Simulation summary

## In2Al3As4Sb (Imm2)
DFT-r2SCAN results
formation energy: -0.4 eV/atom

## WTaSi4C6 (P3m1)
DFT-HSE06 results
remark: doubtful: it includes the strain energy of another functional's geometry
formation energy: 0.1 eV/atom

## ScCu2Co (P4/mmm)
DFT-HSE06 results
calculated band gap: 0.0 eV

## YCu2P2Te2O4 (I4/mmm)
r2SCAN+D3(BJ) results
formation energy: -1.2 eV/atom

## SrCu2O2 (I41/amd), -1.5% biaxial strain in the (100) plane
DFT-r2SCAN results
lattice constant c: 9.695 Å
density: 5.667 g/cm³
mean distance to the nearest neighbour: 1.946 Å
shortest distance from O to its first shell of neighbours: 1.827 Å
longest distance from O to its first shell of neighbours: 1.837 Å
strain normal to the (100) plane: 1.676 %
expt.: unstrained SrCu2O2 (I41/amd): a = 5.48, c = 9.82 Å, density 5.51 g/cm³ (single crystal, direct density measurement)

## Co5Al7 (Amm2), +3% shear strain between [100] and [010]
DFT-HSE06 results
remark: doubtful: the cells may be in different spin or electronic states, so their differences needn't come from the stated change
density of states within about 0.4 eV of the Fermi level: 0.282 states/eV per atom
spin polarisation near the Fermi level: -19.17 %
largest spin moment on one atom: 1.567 μB

## Ti5C2N3 (Immm), -3% biaxial strain in the (001) plane
DFT-r2SCAN results
volume: 9 Å³/atom

## Sr2ZnH6 (I4/mmm)
DFT-PBEsol results
mean electron effective mass: 0.41 m_e